DFT results

When thorium titanate (ThTi₂O₆) (C2/m) is calculated with HSE06, the volume is 13 Å³/atom. As measured, it has a volume of 12.86 Å³/atom (diffraction).